Calculated properties

Rb₂NaMgF₆ (Fm-3m, #225) | hybrid DFT (HSE06) | volume 15.6 Å³ per atom
15R-carborundum (R3m, #160) | non-SCC DFTB (tight binding) | volume 10.5 Å³ per atom; vs experiment: SiC (P3m1): volume 10.35 Å³/atom (diffraction)